Task: estimate the MACE-MPA-0 (machine-learned potential) result for TiNb3Co4 in P4/mmm, #123 ((001) in-plane biaxial strain of +1%) (remark: doubtful: it relaxed to a cell whose proportions differ from the given one's by over 8%).
Answer: atomic volume 14.3 Å^3/atom

As measured, KMgF3 (Pm-3m) has a Poisson's ratio of 0.234 (cubic perovskite, 298 K, Hill average of single-crystal elastic constants, ultrasonic pulse), a longitudinal speed of sound of 6.669 km/s (cubic perovskite, 293 K, Hill average of single-crystal elastic constants, ultrasonic pulse), a transverse speed of sound of 3.934 km/s (cubic perovskite, 293 K, Hill average of single-crystal elastic constants, ultrasonic pulse) and a Debye temperature of 570 K (120 K, from elastic constants, VRH average of Reshchikova's).
Task: estimate the r²SCAN result for perovskite KMgF3 in Pm-3m.
Answer: Poisson's ratio (Hill) 0.231, longitudinal wave speed cL in a polycrystal 6.889 km/s, polycrystalline shear wave velocity 4.077 km/s and Debye characteristic temperature from elastic data 579.0 K

Task: estimate the GGA-PBEsol result for Mg2Zn3S4Se in R3m, #160.
Answer: enthalpy of formation -1.01 eV atom⁻¹

Task: estimate the PET-OMAD-S (machine-learned potential) result for TiTaC in Imma, #74 ((001) in-plane biaxial strain of +0.75%).
Answer: atomic volume 13.3 Å^3/atom